First-principles data

[r²SCAN+U] RbMoO₂ in R-3m, No. 166: magnetic moment = 0.00 μB per atom
[r²SCAN+rVV10] Eu₃SnI₂ in P-3m1, No. 164: volume = 35.1 Å³ per atom
[PBE] La₈Ir₃Si₃ in R3, No. 146: magnetic moment = 0.00 μB per atom
[r2SCAN] Gd₂IrAu₃Ga₄ in P-4m2, No. 115: magnetic moment = 0.00 μB per atom
[r2SCAN] NbRhSb in F-43m, No. 216: bulk modulus = 164 GPa, shear modulus = 46 GPa, Young's modulus = 126 GPa
[r²SCAN+rVV10] NaMnSe₂ in Pm, No. 6: largest atomic moment = 4.07 μB, magnetisation = 0.00 T
[PBE] Ti₂SiO₆ in I4/mmm, No. 139: magnetic moment = 0.00 μB per atom
[r2SCAN] barium metasilicate in R-3, No. 148: volume = 16.8 Å³ per atom
[r²SCAN+U] yttrium chromate(VI) in I-4, No. 82, without spin polarization: formation energy = -2.32 eV per atom
[HSE06] AgYS₂ in R-3m, No. 166: calculated band gap = 3.02 eV
[r2SCAN] CsAlGeSi₄ in Ama2, No. 40: volume = 23.9 Å³ per atom
[r²SCAN+D4] monoclinic lithium carbonate: calculated least direct gap = 5.95 eV; vs measured: optical gap = 7.5 eV (roughly, between 7.1 and 7.6 eV by the onset's assumed shape, at 295 K, by reflection electron energy loss spectroscopy)
[r²SCAN+U] K₂NaMnF₆ in P4/mnc, No. 128 (remark: the magnetic order is undecided): largest atomic moment = 3.29 μB, magnetisation = 0.33 T, lead of parallel spins over the best other order = 0.0 meV per magnetic atom
[HSE06] disodium oxalate in P-1, No. 2: calculated least direct gap = 5.49 eV, density = 2.26 g/cm³
[PBE] Y₂Ta₃Si₄ in P2₁/c, No. 14: formation energy = -0.77 eV per atom
[r2SCAN] CeMn₂Si₂ in I4/mmm, No. 139: density = 5.71 g/cm³, energy above competing phases = -76 meV/atom, cohesive energy = 4.56 eV/atom, states at Fermi level = 0.81 per eV per atom